When TaC [#187] (at the lattice parameters of WC) is calculated with PET-MAD-S 1.6 (machine-learned potential), the wavenumber of the lowest-lying optical phonon at the Brillouin zone centre (negative if imaginary) is 476.7 cm⁻¹.
When MnCoTi2O6 [#146] is calculated with PET-OMat-S (machine-learned potential) (remark: not the ground state), the wavenumber of the lowest-lying optical phonon at the Brillouin zone centre (negative if imaginary) is 152.0 cm⁻¹.
We ran PBE on PbBi2Te4 [#119] and found that its wavenumber of the lowest-lying optical phonon at the Brillouin zone centre (negative if imaginary) is -65.49 cm⁻¹.
When KNbO3 [#221] is calculated with PBE, the wavenumber of the lowest-lying optical phonon at the Brillouin zone centre (negative if imaginary) is -239.2 cm⁻¹, the one-third of the trace of the high-frequency dielectric tensor is 6.545, the zero-frequency electronic refractive index (directional average) is 2.558 and the birefringence (ne − no) is 0.000. Experimentally, it has an electronic permittivity of 4.69. Experimentally, KNbO3 (Amm2) has a refractive index of 2.33 (at 633 nm) and a size of the birefringence of 0.1478 (single crystal).
When rock-salt SrS (uniaxial strain ∥ [001]: +3%) is calculated with PBEsol+D3(BJ), the wavenumber of the lowest-lying optical phonon at the Brillouin zone centre (negative if imaginary) is 154.3 cm⁻¹.
When wurtzite GaAs [#186] (uniaxial strain ∥ [11-20]: -1.5%) is calculated with r2SCAN, the wavenumber of the lowest-lying optical phonon at the Brillouin zone centre (negative if imaginary) is 59.56 cm⁻¹.
When Mg2SSe [P4/mmm] (-0.75% uniaxial strain along [110]) is calculated with PBE, the wavenumber of the lowest-lying optical phonon at the Brillouin zone centre (negative if imaginary) is 100.6 cm⁻¹.
When CuCd [#227] is calculated with PBEsol, the wavenumber of the lowest-lying optical phonon at the Brillouin zone centre (negative if imaginary) is 106.1 cm⁻¹.